Formula  Space group  System  Functional  Remark  Result  measured
PbFeO(BO$_3$)  Pnma, no. 62  -  r²SCAN+rVV10  -  spin moment per Fe atom 3.81 μ_B  -
neodymium aluminum oxide perovskite  R-3c, no. 167  -  r²SCAN+D3  -  a 5.318 Å; unit-cell parameter c 12.874 Å  a = 5.322, c = 12.916 Å
paraguanajuatite (dibismuth triselenide)  -  -  B3LYP  it relaxed far from the starting structure  computed direct gap E$_g$^dir 2.14 eV  band gap 0.3 eV (rhombohedral, single crystal)
Ti4O7  P-1  -  vdW-DF3-opt2  -  magnetization M 0.07 Bohr magnetons per atom  -
uranium diarsenide  P4/nmm, no. 129  -  rev-vdW-DF2  -  volume per atom 20.9 Å³/atom  volume 21.15 Å³/atom (diffraction)
ScCo2  Fd-3m  -  r²SCAN+D3  -  magnetization M 0.69 Bohr magnetons per atom  -
barium boride  Pm-3m, no. 221  -  HSE06+D3  -  elastic stiffness constant C$_{33}$ 428 GPa; elastic stiffness constant C$_{44}$ 120 GPa; elastic stiffness constant C$_{66}$ 120 GPa  -
LaTi2Al20  Fd-3m  -  optB86b-vdW  -  magnetization M 0.00 Bohr magnetons per atom  -
akimotoite (magnesium metasilicate)  R-3, no. 148  -  PBE0  -  computed direct gap E$_g$^dir 9.05 eV  MgSiO3 (enstatite, Pbca): band gap 8.8 eV (300 K, normal-incidence specular reflectance)
Ba$_3$Ho$_2$P$_4$S$_{16}$  Pbcn, no. 60  -  B3LYP  -  heat of formation -1.33 eV per atom  -
CsCl-type caesium iodide  -  r2SCAN+rVV10 optimized structure  RPA  -  heat of formation -1.82 eV per atom  formation enthalpy -337 kJ/mol (298 K)
orthorhombic copper metagermanate  -  -  HSE06+D3  -  static dielectric constant κ 6.6  -
BiVO2(SeO3)2  P21/c  -  DFT (PBEsol)  -  volume per atom 13.7 Å³/atom  volume 13.71 Å³/atom (293 K, diffraction)
bismuthyl iodate  Pca2$_1$, no. 29  -  vdW-DF2  -  a 5.849 Å; b lattice parameter 11.397 Å; unit-cell parameter c 5.916 Å  a = 5.658, b = 11.039, c = 5.748 Å (296 K, diffraction, on the paper's own axes)
CaTa4O11  P6322  -  PBE+D3  -  volume per atom 13.0 Å³/atom  volume 12.84 Å³/atom (diffraction)
zinc(II) bromide  I4$_1$/acd, no. 142  -  optB88-vdW  -  a 11.238 Å; unit-cell parameter c 22.064 Å  a = 11.434, c = 21.8 Å